Crystal	Space group	Case	Theory	Remark	Result	experimental value
Ni$_9$Al$_2$Ge	P$\bar{3}$m1	-	r2SCAN	doubtful	near-Fermi-level density of states (DOS, window half-width ≈ 0.4 eV) 0.625 states/eV per atom; spin polarization near E$_F$ -44.86 %	-
gamma-TiAl	-	-	LDA	-	near-Fermi-level density of states (DOS, window half-width ≈ 0.2 eV) 0.877 states/eV per atom; Fermi velocity averaged over the Fermi surface 3.794 10⁵ m/s; Voigt–Reuss–Hill shear modulus 72.68 GPa; Hill-averaged Young's modulus 183.3 GPa; elastic tensor component C$_{11}$ 212.3 GPa; elastic tensor component C$_{12}$ 73.29 GPa	TiAl (γ, P4/mmm): shear modulus = 70.1 GPa, Young's modulus = 175 GPa
SnPtS$_4$	-	nanosheet	HSE06@PBE	-	E$_{vac}$ − E$_{CBM}$ 4.65 eV	-
fcc Ag	-	-	LDA	-	cell volume per atom 16.0 A^3/atom	volume = 17.05 Å³/atom (293 K, diffraction)
Rb$_2$Ni$_3$S$_4$	Fmmm	under uniaxial strain of -1.5% in the [010] direction	PBEsol	-	frequency of the lowest Γ-point optical mode (negative values denote imaginary frequencies) 69.59 cm⁻¹	-
SrAlS$_2$F	P4/mmm	-	PBEsol	-	Voigt–Reuss–Hill shear modulus 58.01 GPa; Hill-averaged Young's modulus 142.5 GPa; elastic tensor component C$_{11}$ 158.1 GPa; elastic tensor component C$_{12}$ 64.74 GPa; elastic tensor component C$_{13}$ 42.87 GPa	-
In$_2$AlAsSb$_2$	P3m1	-	PBEsol	-	cell volume per atom 30.6 A^3/atom	-
Hf$_3$Nb$_3$C$_2$N$_4$	Cm	-	PET-OMat-S (machine-learned potential)	-	bulk modulus 261 GPa	-
Ag$_6$GeWS$_8$	Pm	-	PET-OMat-S (machine-learned potential)	-	bulk modulus 46 GPa	-
La$_2$FeScO$_6$	P4/mmm	-	LDA	-	net magnetic moment μ 0.22 Bohr magnetons per atom	-
Ta2AsP	Imm2	-	MACE-MPA-0 (machine-learned potential)	-	cell volume per atom 16.5 A^3/atom	-
Ge$_4$SnC$_3$	P3m1	ε$_{biax}$ = +1.5% in the (0001) plane	LDA	-	near-Fermi-level density of states (DOS, window half-width ≈ 0.2 eV) 0.147 states/eV per atom; E$_{strained}$ − E$_{unstrained}$ 5.887 meV/atom; mean in-plane normal stress in the tension-positive convention 4.228 GPa	-
Li2Hg2Sn2Sb3As	Fmm2	-	PBE	-	formation energy from the elements -0.11 eV/atom	-
ordered In$_{0.75}$Ga$_{0.25}$P	P$\bar{4}$m2	ε$_{biax}$ = -0.8% in the (001) plane	PBE	without LO-TO splitting	highest phonon wavenumber at q = 0 (without LO–TO splitting) 337 cm⁻¹	-
LuTiAl$_2$O$_6$	P4/mmm	-	r2SCAN+rVV10	-	near-Fermi-level density of states (DOS, window half-width ≈ 0.2 eV) 0.131 states/eV per atom; spin polarization near E$_F$ 100 %; highest spin moment of any atom 1.066 Bohr magnetons	-
Fe$_5$Ni	Cmmm	under uniaxial strain of +0.5% in the [100] direction	EAM (force field)	-	cell volume per atom 11.5 A^3/atom	-